Computed values

Ni2PdCoN [P4/mmm, tetragonal] by PBEsol+DMFT → long-time d-shell moment in the paramagnet (maximum over sites) 1.276 Bohr magnetons, maximum equal-time d-shell moment 1.736 Bohr magnetons, quasiparticle mass enhancement 3.454
AuPtCaSr [F-43m, cubic] by r²SCAN → lowest optical-branch frequency at the BZ center (negative for an imaginary mode) 49.53 1/cm, λ_e-ph 0.364, electron mean free path λ (300 K) 9.934 nm
ordered Ba0.8Ca0.2Te [I4/mmm, tetragonal], +0.8% biaxial strain in the (110) plane by PBE0 → theoretical lowest direct bandgap 2.951 eV, total energy per atom referenced to zero strain 1.303 meV per atom, ⟨σ_∥⟩ (tension positive) 0.613 GPa
Al3Ga2P2Sb3 [R3m, rhombohedral] by HSE → cell volume per atom 25.4 Å³ per atom
AgCNS [C2/c], +3% shear strain between [010] and [100] by GGA-PBEsol → average nearest-neighbour interatomic distance 1.524 Å, d_min(Ag–first shell) 2.093 Å, maximum first-shell bond length around silver 2.110 Å
CoRhCaP2 [I-4m2, tetragonal], +3% shear strain between [110] and [001] by GGA-PBEsol → lowest optical-branch frequency at the BZ center (negative for an imaginary mode) 138.9 1/cm
Cd4CsP2As [P4/mmm, tetragonal] by r²SCAN (remark: without LO-TO splitting) → highest phonon wavenumber at q = 0 (without LO–TO splitting) 258 1/cm
Au4Sc2YLaSi4 [C2/m, monoclinic] by GGA-PBEsol → DOS within ~0.4 eV of E_F 0.508 states/eV per atom, isotropic shear modulus μ (Hill approximation) 50.85 GPa, E_VRH 132.2 GPa, Poisson's ratio ν_H in the Hill approximation 0.300, longitudinal sound speed in the polycrystalline material 4.513 km s⁻¹, speed of sound (shear waves, polycrystal) 2.413 km s⁻¹
Al2B3P5 [Imm2, orthorhombic] by r²SCAN → cell volume per atom 14.8 Å³ per atom
SnInAgTe3Se [P1, triclinic] by SCAN (remark: doubtful: it includes the strain energy of another functional's geometry) → E_form -0.27 eV per atom
ZnSr2Te2F2 [P-4m2, tetragonal] by r²SCAN → lowest optical-branch frequency at the BZ center (negative for an imaginary mode) 64.20 1/cm
YInLi2Se4 [P2/m, monoclinic] by GGA-PBEsol (remark: without LO-TO splitting) → highest phonon wavenumber at q = 0 (without LO–TO splitting) 277 1/cm
YAcNa2Te2S2 [P2/m, monoclinic] by GGA-PBEsol → E_form -1.51 eV per atom
WLu5LaO12 [P1, triclinic] by GGA-PBEsol → lowest optical-branch frequency at the BZ center (negative for an imaginary mode) 71.44 1/cm, direction-averaged optical dielectric constant 4.810, mean long-wavelength refractive index 2.193
BiAsS3 [Pmn2_1, orthorhombic] by PET-OMAD-S+D3(BJ) (machine-learned potential) → cell volume per atom 21.3 Å³ per atom
VHfCN [P-6m2, hexagonal] by BLYP → theoretical electronic band gap 0.00 eV
AlGa2AsN2 [P3m1, trigonal] by r²SCAN → cell volume per atom 14.4 Å³ per atom
Mg4KSb3 [R-3m, rhombohedral], +2% biaxial strain in the (0001) plane by GW (G0W0@r²SCAN) → theoretical lowest direct bandgap 1.591 eV
KRbSe [Pnma, orthorhombic] by r²SCAN → orientationally averaged effective hole mass (harmonic average) 1.664 mₑ, highest Γ-point phonon frequency of the simulation cell 148.3 1/cm
Ba2Nb2O7 [C2/m], +1.5% uniaxial strain along [010] by r²SCAN → lattice parameter a 7.967 Å, lattice constant b 10.66 Å, c-axis lattice parameter 5.426 Å, ρ_calc 4.219 g/cm³, average nearest-neighbour interatomic distance 1.993 Å, d_min(O–first shell) 1.828 Å
Ag2SbTe [P-6m2] by MACE-MPA-0 (machine-learned potential) (remark: without LO-TO splitting) → highest phonon wavenumber at q = 0 (without LO–TO splitting) 131 1/cm
Ag2Au [Immm] by rMS-RPBEl (remark: doubtful: it includes the strain energy of another functional's geometry) → E_form -0.05 eV per atom
AsOBr [P4/nmm, tetragonal] by rev-vdW-DF2 → cell volume per atom 17.8 Å³ per atom
YCaC4 [Cmmm, orthorhombic], +1% uniaxial strain along [001] by PET-MAD-S 1.6 (machine-learned potential) → cell volume per atom 14.9 Å³ per atom
AlNiMoTa [F-43m, cubic] by PBEsol+DMFT → long-time d-shell moment in the paramagnet (maximum over sites) 0.052 Bohr magnetons, maximum equal-time d-shell moment 1.635 Bohr magnetons, quasiparticle mass enhancement 1.131
zinc silicate (Zn2SiO4) [I-42m, tetragonal] by LAK → m_e* 0.37 mₑ
CdO [I4/m], +2.4% uniaxial strain along [100] by r²SCAN (remark: without LO-TO splitting) → highest phonon wavenumber at q = 0 (without LO–TO splitting) 553 1/cm; vs lab value: unstrained CdO (rocksalt, Fm-3m): highest zone-centre phonon 262 cm⁻¹ (infrared measurements)
CdAuCsSe2 [Cmme, orthorhombic] by PBEsol+D3 (remark: doubtful: it includes the strain energy of another functional's geometry) → E_form -0.69 eV per atom
BaNiAs [P-6m2] by HSE → E_form -0.80 eV per atom
Cu4NiCo [P2/m, monoclinic] by HSE (remark: doubtful) → mixing enthalpy with respect to P-3m1 NiCu2 and P-3m1 CoCu2 -66.29 meV per atom
Y2SeS2 [C2/c, monoclinic] by GGA-PBEsol → bulk modulus K 55 GPa
BaAg2Si2 [I4/mmm] by DFT-LDA (remark: without LO-TO splitting) → highest phonon wavenumber at q = 0 (without LO–TO splitting) 359 1/cm